DFT results

At the GAM level, NaIrS2 [P-3m1] shows a frequency of the lowest Γ-point optical mode (negative values denote imaginary frequencies) of 98.02 cm-1, an ε∞ (isotropic average) of 8.838 and a mean long-wavelength refractive index of 2.973.
At the LDA level, In6Al2P5As3 [Cm] shows a hole effective mass (harmonic mean over directions) of 0.110 m0.
At the r²SCAN level, Ba2GeSe4 [Ama2] shows a conduction-band effective mass of 0.51 m0.
At the r2SCAN+D3(BJ) level, ordered W₀.₂₅Mo₀.₇₅S₀.₂₅Se₁.₇₅ [P3m1] (remark: without LO-TO splitting) shows a highest phonon wavenumber at q = 0 (without LO–TO splitting) of 437 cm-1.
As measured, Cu2CdSiS4 (Pmn21) at ambient pressure has a volume of 19.24 Å³/atom (diffraction). According to AM05, Cu₂CdSiS₄ [Pmn2₁] (at 10 GPa) has a V/N of 17.2 Å³ per atom.
At the PET-OMat-S (machine-learned potential) level, Bi₂InSbSe₆ [Pm] shows a bulk modulus B of 21 GPa.
At the HSE06+D3 level, TeBr3 [Cm] (at 1 GPa) shows a V/N of 32.9 Å³ per atom.
According to rev-vdW-DF2+SOC, ZrAl2Mn3 [P4/mmm] (remark: doubtful: the result may owe much to the strain of another method's geometry) has a magnetic moment per atom of 1.27 μ_B/atom.
According to AM05, Cu₃O [P3̄1m] has a V/N of 10.6 Å³ per atom.
At the PBEsol level, Pb₃Sn₃Se₂Te₄ [C2/m] (+3% biaxial strain in the (010) plane) (remark: doubtful: differences from other cells or methods may come from unequal k-meshes, smearings or other settings) shows a frequency of the lowest Γ-point optical mode (negative values denote imaginary frequencies) of -44.84 cm-1.
According to PBEsol, Mo₅Al [Cmmm] has a polycrystalline longitudinal sound velocity of 6.210 km/s, an isotropic aggregate VS of 3.025 km/s and a θD from the mean sound velocity of 408.9 K.
At the SevenNet-l3i5 (machine-learned potential) level, PbBiO2F [P21/m] shows a GH of 17.50 GPa, an isotropic Young's modulus in the Voigt–Reuss–Hill (VRH) scheme of 46.80 GPa, a ν_VRH of 0.337, a polycrystalline longitudinal sound velocity of 2.953 km/s, an isotropic aggregate VS of 1.464 km/s and a θD from the mean sound velocity of 183.3 K.
According to rMS-RPBEl, Pb₃Be₂S₅ [R3̄m] has an electronic density of states near the Fermi level (within about 0.2 eV) of 0.081 states/eV per atom.
According to LC-ωPBE, NaLi2MoF6 [R-3] (-3% uniaxial strain along [0001]) has a computed energy band gap of 10.77 eV.
According to EAM (force field), Ti₂WCu [P4/mmm] (remark: doubtful: it relaxed to a cell whose proportions differ from the given one's by over 8%) has a frequency of the lowest Γ-point optical mode (negative values denote imaginary frequencies) of 133.8 cm-1.
According to r2SCAN+rVV10, InFeBr6 [P-1] has a V/N of 27.0 Å³ per atom.
According to HISS, SrPdP [P-6m2] has a V/N of 21.9 Å³ per atom.
According to r²SCAN, ordered Ge₀.₅Si₁.₅C₃ [Cm] (at 15 GPa) (remark: without LO-TO splitting) has a highest phonon wavenumber at q = 0 (without LO–TO splitting) of 1125 cm-1.
According to r²SCAN, YCo2SiP [I4mm] has a frequency of the lowest Γ-point optical mode (negative values denote imaginary frequencies) of 173.0 cm-1.
At the PBEsol level, Cs2MgPbSe4 [I-42m] shows a computed minimum direct energy gap of 1.156 eV.
According to PBEsol, Rh₂AuZn₃ [Cmmm] has a bulk modulus B of 183 GPa.
According to HSE06, In₅Ga₂P₅As₂ [R3m] has a computed energy band gap of 0.91 eV.
According to HSE06, RuNiCu [P3m1] has an E_form of 0.28 eV atom⁻¹.
According to PBEsol, KNa₂POS₃ [Cm] (+3% biaxial strain in the (001) plane) (remark: without LO-TO splitting) has a highest phonon wavenumber at q = 0 (without LO–TO splitting) of 999 cm-1.